Computed values

When hcp Ta (space group P63/mmc) is calculated with PET-MAD-S 1.6 (machine-learned potential), the V/N is 19 Å³ per atom. In experiments on Ta (P-421m), the volume is 18.44 Å³/atom (295 K, diffraction). When KSbSTe (space group P21/m) is calculated with r²SCAN (remark: doubtful: it includes the strain energy of another functional's geometry), the E_form is -0.7 eV per atom.